Calculated properties

compound  space group  system  experiment  functional  result
InGa$_2$BP$_4$  R3m  -  -  r²SCAN  volume 19.4 Å³ per atom
In4Ga2As3Sb3  P3m1  +1% uniaxial strain along [1-100], other dimensions held  -  PET-OMat-S (machine-learned potential)  lowest optical phonon at the zone centre (negative if imaginary) 23.36 cm⁻¹
sodium carbonate (Na$_2$CO$_3$)  P6$_3$/mcm  -  Na2CO3 (C2/m): volume = 11.52 Å³/atom (diffraction)  GGA-PBEsol  volume 10.9 Å³ per atom
GaAl$_2$BAs$_4$  P3m1  -  -  optB88-vdW  volume 21.4 Å³ per atom